Computed values

With PBEsol, we obtain for Mo substituting for W (site 4 of 4) in W4S7Te (P3m1) (1 in 12) a calculated widest gap near the Fermi level of 0.340 eV and a calculated gap between filled and empty levels of 0.340 eV.
Calculations on Hf2ZrS6 (P-3m1) with vdW-DF-C09 yield a calculated widest gap near the Fermi level of 0.844 eV and a calculated gap between filled and empty levels of 0.844 eV.
With PBEsol, we obtain for tetragonal Cd₄S₂TeSe (I4̄2m) a calculated widest gap near the Fermi level of 0.584 eV and a calculated gap between filled and empty levels of 0.584 eV.
With HSE06, we obtain for the P_O defect in anatase-type SnO₂ (substituted fraction x = 1/20) a calculated widest gap near the Fermi level of 1.940 eV, a calculated gap between filled and empty levels of 1.940 eV, a net spin moment of the cell of 1 μB and a largest spin moment on one atom of 0.463 μB. When undoped SnO2 (phase not stated) is measured, the band gap is 3.6 eV (bulk, approximate).
With PBE+D3(BJ), we obtain for triclinic Ga₂O₃ (P1̄) a calculated widest gap near the Fermi level of 1.949 eV and a calculated gap between filled and empty levels of 1.949 eV. Measurements on Ga2O3 (C2/m) find a band gap of 4.9 eV (direct).
With PBEsol, we obtain for the Ge_Sb defect in monoclinic Al₄PAs₂Sb (Pm) (substituted fraction x = 1/4) a calculated widest gap near the Fermi level of 0.589 eV and a calculated gap between filled and empty levels of 0.000 eV.
Calculations on the Sb_Ge defect in scheelite-type HfGeO₄ (substituted fraction x = 1/4) with HSE06 yield a calculated widest gap near the Fermi level of 2.590 eV, a calculated gap between filled and empty levels of 1.063 eV, a net spin moment of the cell of 0.981 μB and a largest spin moment on one atom of 0.262 μB.
With HSE06+D3(BJ), we obtain for laffittite (AgHgAsS₃) a calculated widest gap near the Fermi level of 2.083 eV and a calculated gap between filled and empty levels of 2.083 eV. In experiments on it, the optical gap is 1.9 eV (at an unstated temperature).
Calculations on the Vac_Zn⁰ defect (site 1 of 2) in monoclinic Mg₂CdZn₂O₅ (Cm) (30-atom supercell) with PBEsol yield a calculated widest gap near the Fermi level of 1.328 eV and a calculated gap between filled and empty levels of 0.000 eV.
With HSE06@PBE, we obtain for a neutral O interstitial in HfZrGe2O8 (I-4) (24-atom cell) a calculated widest gap near the Fermi level of 6.091 eV and a calculated gap between filled and empty levels of 6.091 eV.
Calculations on orthorhombic MgZnSiO₄ (I2₁2₁2₁) with PW91 yield a calculated widest gap near the Fermi level of 3.548 eV and a calculated gap between filled and empty levels of 3.548 eV.
With HSE06@PBE, we obtain for Mg3P2 (Ia-3) a calculated widest gap near the Fermi level of 2.297 eV and a calculated gap between filled and empty levels of 2.297 eV. Measurements on it find a band gap of 1.6 eV (approximate value).